Simulation summary

- ordered Ge₀.₁₂₅Si₀.₈₇₅C (P3m1): SevenNet-0 (machine-learned potential) (remark: without LO-TO splitting) top optical phonon 844 cm-1
- Sc₂AlP₃ (P-6m2): vdW-DF-cx density of states within about 0.2 eV of the Fermi level 0.184 states/eV per atom
- WReSe₄ (P-6m2): rev-vdW-DF2 energy of formation -0.3 eV/atom
- SnMgS₂ (P4mm): MS2 computed band gap 0.8 eV
- ordered Hf₀.₅ZrTi₀.₅N (Amm2): DFT-PBEsol density of states within about 0.2 eV of the Fermi level 0.503 states/eV per atom
- ordered Hf₀.₇₅Zr₀.₂₅O₂ (Amm2), +0.8% biaxial strain in the (100) plane: DFT-PBEsol volume 11 Å³/atom
- ordered CdS₀.₅Se₀.₅ (Cm): DFT-PBE volume 28 Å³/atom
- ZrBrCl (P4/nmm): DFT (LDA) volume 21 Å³/atom
- AlP (aluminum phosphide) (P-6m2), at 2 GPa: rev-vdW-DF2 volume 16 Å³/atom
- ReSeTe (P-3m1): r²SCAN+rVV10 net moment 0.3 μB/atom
- zinc-blende indium arsenide, -1.6% biaxial strain in the (001) plane: DFT (LDA) (remark: without LO-TO splitting) top optical phonon 220 cm-1; vs experimental value: unstrained InAs (F-43m): highest zone-centre phonon 215 cm⁻¹ (polycrystal, far-infrared reflectivity)
- Hf2ZrTi2N5 (R3m), +1.5% biaxial strain in the (0001) plane: PET-OMat-S (machine-learned potential) volume 11 Å³/atom
- Na₃SbAs₂I₂ (Fmm2): DFT-PBEsol energy of formation -0.4 eV/atom
- HfSnO₄ (P2₁2₁2): LAK mean electron mass 0.40 m_e
- ordered Mg₀.₅Zn₀.₅WO₄ (P2), -1.2% uniaxial strain along [001]: DFT-PBEsol volume 11 Å³/atom
- TaN (tantalum nitride) (P6₃/mmc): DFT-r2SCAN energy of formation -1.1 eV/atom; vs experimental value: TaN (hexagonal): formation enthalpy -251 kJ/mol (298 K)